Computed values

Experiment gives SrO2 (I4/mmm) a volume of 13.76 Å³/atom (diffraction). DFT-HSE06 predicts that SrO2 (strontium peroxide) (#15) has a volume per atom of 15.2 Å³/atom.

DFT-PBEsol predicts that Ba5Bi2O2 (P4/mmm) has a C44 of 15.95 GPa and an isotropic Poisson ratio (VRH) of 0.326.

DD-r2SCANH gives C10H4F3NO2S (#14) (P = 4 GPa) a computed lowest direct band-gap energy E_dir of 4.903 eV.

DFT-r2SCAN predicts that GaB2NSb2 (P3m1) has a C33 of 255.0 GPa, a C44 of 61.23 GPa, an isotropic Poisson ratio (VRH) of 0.214, a longitudinal sound velocity vl (polycrystalline) of 5.827 km s⁻¹, a shear sound speed (polycrystalline) of 3.514 km s⁻¹ and a Debye temperature from elastic constants of 456.9 K.

Experimentally, S (phase not stated) at ambient pressure has a density of 2.1 g/cm³ (293 K, higher of two allotrope values). r2SCAN+D3(BJ) predicts that S (sulfur) (#139) (P = 2 GPa) has a cell length a of 2.999 Å, a cell parameter along the c axis of 9.186 Å, a ρ_calc of 2.577 g/cc, a mean nearest-neighbour (NN) spacing of 1.875 Å, a min. S–1NN distance of 1.875 Å and a longest S bond length in the first coordination shell of 1.875 Å.

v2-sregTM predicts that manganese palladium arsenide (MnPd5As) (#123) ((001) plane strained biaxially by -2%) (remark: not the ground state) has an electronic density of states near the Fermi level (within about 0.4 eV) of 0.398 states/eV per atom and a largest atomic spin magnetic moment of 4.025 μ_B.

DFT-r2SCAN predicts that Ca5Cd intermetallic (#12) has a bulk modulus K of 16 GPa.

TPSS gives ordered In0.75Al0.25P (#166) (P = 6 GPa) (remark: doubtful: the k-mesh, or the interpolation on it, may be too coarse) an electronic density of states near the Fermi level (within about 0.2 eV) of 0.425 states/eV per atom.

BEEF-vdW gives lanthanum tin oxide (La4Sn2O) (#139) (remark: doubtful: the average over energy may be far from the value at the Fermi level itself, and can even change the other way) an electronic density of states near the Fermi level (within about 0.2 eV) of 1.257 states/eV per atom.

In the lab, CdSnO3 (R-3) at ambient pressure shows a = 5.453, c = 14.96 Å. In the lab, CdSnO3 (perovskite type, Pnma) at ambient pressure shows a density of 7.615 g/cm³ (X-ray cell volume). DFT-HSE06 predicts that CdSnO3 (cadmium metastannate) (#148) (P = 10 GPa) has a cell length a of 5.406 Å, a cell parameter along the c axis of 14.60 Å, a ρ_calc of 7.529 g/cc, a mean nearest-neighbour (NN) spacing of 2.052 Å and an average distance from the Cd site to its 6 nearest neighbors of 2.299 Å.

DFT-PBEsol predicts that indium zirconium chloride (In2ZrCl6) (#162) (P = 3 GPa) has a computed lowest direct band-gap energy E_dir of 1.649 eV.

When TiRh (phase not stated) is measured, the band gap is 0 eV (a metal, no gap). GW (G0W0 from PBE) gives TiRh (P4/mmm) a computed bandgap of 0.00 eV.

PBEsol+DMFT gives CoAu4Ni2Cu intermetallic (#99) a computed bandgap of 0.00 eV.

DFT-PBEsol gives magnesium cadmium beryllium selenide (MgCdBe2Se4) (#156) a static relative permittivity of 8.8.

DFT-PBEsol predicts that Nb2Ni (Fmmm) (on the lattice of Nb2Pd) has an electronic density of states near the Fermi level (within about 0.2 eV) of 0.945 states/eV per atom and a ⟨vF⟩ of 4.018 10⁵ m/s.

MACE-MPA-0 (machine-learned potential) predicts that copper mercury scandium telluride (CuHgScTe3) (#8) has a bulk modulus K of 39 GPa.